ScNi6Si6 (P6/mmm) / SevenNet-0 (machine-learned potential) / bulk modulus B: 164 GPa
Pd6Au5Al (Immm), (0 0 1) surface plane, 18.7 Å thick / r2SCAN+SOC (remark: doubtful: it includes the strain energy of another functional's geometry) / surface formation energy: 1.26 J/m2
Mg3Y4Bi (R-3m), (11-20) surface, 8.0 Å film / HSE12s / WF: 3.63 eV
MgW4Ir5 (P4/mmm) / r2SCAN+D3(BJ) / calculated energy band gap: 0.00 eV
ZnNbF6 (R-3), neutral Nb vacancy defect, 32 atoms/cell / r2SCAN / mean density of states in a window of roughly ±0.4 eV centred on EF: 0.785 states/eV per atom
scandium oxychloride (Pmmn) / SG4 / directionally averaged hole effective mass (harmonic mean): 0.925 mₑ
AlInSi2S6 (P312) / PET-OMAD-S+D3(BJ) (machine-learned potential) / volume per atom: 19.3 Å³ per atom
AgAu2Sn (Cmc2_1) / SG4 / mean density of states in a window of roughly ±0.4 eV centred on EF: 0.370 states/eV per atom
Ti5FeN6 (C2/m), (0 1 0) surface plane, 8.9 Å thick / r2SCAN (remark: not the ground state) / WF: 3.26 eV
WMo2Se4Te2, Bi substituting for Se (site 2 of 4) in a sheet, 1 in 12 / r2SCAN (remark: doubtful) / IP: 5.50 eV
Ba6Ga2O (P21/c), La substituting for Ba (site 1 of 3), 1 in 24 / PBEsol / ΔE_sub: -0.08 eV
UTi2O6 (C2/m) / PBEsol / volume per atom: 12.1 Å³ per atom; vs experiment: volume = 12.45 Å³/atom (diffraction)
TiB (Pnma), Ga substituting for B, 25% Ga / PBEsol+DMFT / largest screened d-shell local moment in the paramagnetic phase: 0.125 μ_B / max. d-shell μ_inst: 1.597 μ_B
LaSc3Zn4 (P4/mmm), neutral Sc vacancy defect (site 3 of 3), 32-atom supercell, referenced to the pure elements / PBEsol / E_form: 2.19 eV
Pd2GeSi (P4mm), (1 1 0) surface plane, 14.5 Å thick / HISS (remark: doubtful) / WF: 4.81 eV
HgZn4Te5 (I-4m2), (100) surface, 4.4 Å film / HSEsol / IP: 5.66 eV